Simulation summary

When rhombohedral La1 O6 Ru1 Sr2 in R-3 is calculated with GAM (remark: not the ground state), the volume per atom is 15.4 A^3/atom.
When tetragonal Ag1 Cd2 Ga1 S4 in I-42m is calculated with LDA, the volume per atom is 22.4 A^3/atom. As measured, Ag1 Cd2 Ga1 S4 (Pmn21) has a volume of 23.30 Å³/atom (293 K, diffraction).
We ran BEEF-vdW on orthorhombic Cd1 Mg3 O4 in Cmmm (at 5 GPa) and found that its volume per atom is 10.5 A^3/atom.
When delta-AuSn in P63/mmc ((0001) plane strained biaxially by -2.4%) is calculated with vdW-DF, the volume per atom is 25.6 A^3/atom. In the lab, unstrained AuSn (P63/mmc) shows a volume of 22.35 Å³/atom (diffraction).
When tetragonal Cu1 Ga1 I4 in I-4 is calculated with r²SCAN+SOC, the volume per atom is 37.9 A^3/atom. In the lab, Cu1 Ga1 I4 (I-4) shows a volume of 35.91 Å³/atom (diffraction).
We ran HSE06+D3 on InSe in C2/m (-4.5% uniaxial strain along [001]) and found that its volume per atom is 27.3 A^3/atom.
When cubic Au3 Na1 Se4 Zr1 in P-43m is calculated with WC, the volume per atom is 26.9 A^3/atom.
When tetragonal Al1 Bi2 Tl1 in I-42d is calculated with SevenNet-0 (machine-learned potential), the volume per atom is 38.6 A^3/atom.
We ran r2SCAN on rock salt sodium fluoride and found that its volume per atom is 12.0 A^3/atom. Experimentally, NaF (Fm-3m) has a volume of 12.44 Å³/atom (303 K, diffraction).
When orthorhombic magnesium germanium arsenide in Pna21 is calculated with LDA, the volume per atom is 24.2 A^3/atom.
We ran r²SCAN+D3(BJ)-ATM on orthorhombic Cd1 Se1 Te1 Zn1 in I212121 and found that its volume per atom is 28.2 A^3/atom.
When orthorhombic Ag1 Cd2 Ga1 O4 in Pmn21 is calculated with r2SCAN, the volume per atom is 14.9 A^3/atom.
When InGa3P2Bi2 in Amm2 is calculated with HSE06, the volume per atom is 27.1 A^3/atom.
We ran HSE06+D3(BJ) on monoclinic S2 Se4 Sn2 Zr1 in C2/m (at 2 GPa) and found that its volume per atom is 22.5 A^3/atom.
When tetragonal tin carbide in P42/mnm (+1% [001] uniaxial strain) is calculated with r2SCAN, the volume per atom is 16.9 A^3/atom.
We ran HSE06 on tetragonal F8 Li5 Y1 in I-4m2 and found that its volume per atom is 10.1 A^3/atom.